Computed values

Within HSE06 hybrid DFT, ZnHg2S2Se(11-20) [P3m1] (4.2-Å-thick slab) is found to have a CBM depth below vacuum of 3.88 eV.

Within GGA-PBE, a cadmium-for-gallium substitution (next to 4 N) in Ga4N2PAs [P3m1] (x_Cd = 25%) is found to have a lattice parameter along the a axis of 3.601 Å, a c of 12.66 Å, an avg. dopant–NN distance (4 neighbors) of 2.259 Å and a lattice volume change on a per-atom basis of 6.655 %.

Ga substituting for As in SrPtAs [P63/mmc] (1 in 8) was studied in AM05 (remark: doubtful: it includes the strain energy of another functional's geometry), where its substitutional energy equals 0.86 eV.

Within GGA-PBEsol, a thin (111)-oriented layer of Ga2Au (around 14 Å in thickness) (remark: doubtful) is found to have an average DOS within approximately ±0.2 eV of the Fermi level of 0.346 states/eV per atom.

ordered W0.5Mo0.5Se2 [Pmma] was studied in HSE06@PBE, where its computed electronic band gap equals 1.18 eV. In the lab, W0.5Mo0.5Se2 (monolayer, P63/mmc) shows an optical gap of 1.63 eV (monolayer, 12 K, photoluminescence).

The (110) surface of NbP [I41md] (14.2 Å film) was studied in GGA-PBE, where its avg. NN distance r_NN equals 2.500 Å, its film thickness t from the outermost nuclear positions equals 13.12 Å and its shortest nearest-neighbor distance equals 2.389 Å.

Within SCAN, zincblende GaP is found to have a highest zone-center phonon frequency of the computed cell of 373.4 1/cm.

A zinc-for-sodium substitution (site 2 of 2) in ordered NaTa0.5Nb0.5O3 [R3] (substitution level 1/6) was studied in GGA-PBE, where its lattice parameter along the a axis equals 5.488 Å, its c equals 13.84 Å, its avg. dopant–NN distance (6 neighbors) equals 2.379 Å and its lattice volume change on a per-atom basis equals -1.948 %.

Within LDA (VWN), an iridium-for-rhodium substitution (site 3 of 3) in Rh6YLaB2 [P4/mmm] (x_Ir = 16.7%) (remark: doubtful) is found to have an average DOS within approximately ±0.4 eV of the Fermi level of 0.545 states/eV per atom.

Within DFT-LDA, C49 TiSi2(001) (8.8-Å-thick slab) is found to have an avg. NN distance r_NN of 2.447 Å, a film thickness t from the outermost nuclear positions of 7.290 Å and a shortest nearest-neighbor distance of 2.348 Å.

ZrGeO4(100) [I-4m2] (3.8-Å-thick slab) was studied in HSE06 hybrid DFT, where its computed minimum direct band gap equals 5.024 eV.

alpha-WO3 [P4/ncc] was studied in GGA-PBEsol, where its computed minimum direct band gap equals 1.105 eV. When WO3 (P21/c) is measured, the smallest direct gap is 3.5 eV (direct optical gap, photoelectrochemical).